{"formula": "Sc3AlO6", "sg": "#164", "xc": "DFT (PBEsol)", "elastic constant C13 [GPa]": 90.98, "elastic constant C33 [GPa]": 266.8, "elastic constant C44 [GPa]": 75.65, "Poisson's ratio (Hill average)": 0.377, "longitudinal speed of sound in a polycrystal [km/s]": 8.049, "transverse speed of sound in a polycrystal [km/s]": 3.581}
{"formula": "AgCuGa2Te2S2", "sg": "#5", "xc": "N12", "volume [Å³/atom]": 24}
{"formula": "BaSrZnTeO6", "sg": "F-43m", "xc": "SevenNet-0 (machine-learned potential)", "bulk modulus [GPa]": 115}
{"formula": "Sc6As2PSe3", "sg": "C2/m", "case": "+2.4% uniaxial strain along [100], other dimensions held", "xc": "DFT (r2SCAN)", "remark": "without LO-TO splitting", "top optical phonon [cm-1]": 296}
{"formula": "ordered Sn0.25Ge0.125Si0.625", "sg": "#111", "xc": "DFT (PBEsol)", "shear modulus (Hill average) [GPa]": 45.57, "Young's modulus (Hill average) [GPa]": 113.0, "elastic constant C11 [GPa]": 116.8, "elastic constant C12 [GPa]": 49.87, "elastic constant C13 [GPa]": 49.89, "elastic constant C33 [GPa]": 119.0}
{"formula": "TiSnO4", "sg": "Pmma", "case": "2 + 2 superlattice", "xc": "DFT (PBEsol)", "mean lattice thermal conductivity at 300 K [W/(m K)]": 6.926, "mean lattice thermal conductivity at 300 K with a single isotope of each element [W/(m K)]": 6.966}
{"formula": "RuCo5", "sg": "#65", "xc": "MACE-MPA-0 (machine-learned potential)", "remark": "without LO-TO splitting", "top optical phonon [cm-1]": 217}
{"formula": "Y4AsN3", "sg": "#221", "xc": "DFT (PBEsol)", "energy of formation [eV/atom]": -1.4}
{"formula": "CdRhPdZn", "sg": "F-43m", "xc": "PET-OMAD-S (machine-learned potential)", "energy of formation [eV/atom]": -0.3}
{"formula": "Cd2Hg4Te3SSe2", "sg": "#1", "xc": "PET-OMAD-S (machine-learned potential)", "energy of formation [eV/atom]": -0.3}
{"formula": "BaFeO3", "sg": "#221", "case": "-2.25% (001) biaxial strain", "xc": "LDA+U", "volume [Å³/atom]": 11, "experimental value": "unstrained BaFeO3 (R3m): volume 13.08 Å³/atom (293 K, diffraction)"}
{"formula": "Si4C3Ge", "sg": "#121", "case": "ε_[001] = +0.8%, uniaxial", "xc": "DFT-LDA", "energy relative to the unstrained cell [meV/atom]": 0.466, "uniaxial stress, positive in tension [GPa]": 1.816}
{"formula": "Cs3PS3", "sg": "#160", "xc": "MS0", "energy of formation [eV/atom]": -1.1}
{"formula": "BeAg2GeS4", "sg": "#82", "case": "under +1.12% shear between [110] and [001]", "xc": "r²SCAN+D3(BJ)-ATM", "calculated band gap [eV]": 2.0}
{"formula": "SrCaCuGa", "sg": "R3m", "xc": "HISS+SOC", "calculated band gap [eV]": 0.0}
{"formula": "Al3AsSb2", "sg": "#164", "xc": "PET-MAD-S 1.6 (machine-learned potential)", "shear modulus (Hill average) [GPa]": 32.27, "Young's modulus (Hill average) [GPa]": 84.17, "elastic constant C11 [GPa]": 110.7, "elastic constant C12 [GPa]": 47.65, "elastic constant C13 [GPa]": 54.88, "elastic constant C33 [GPa]": 107.9}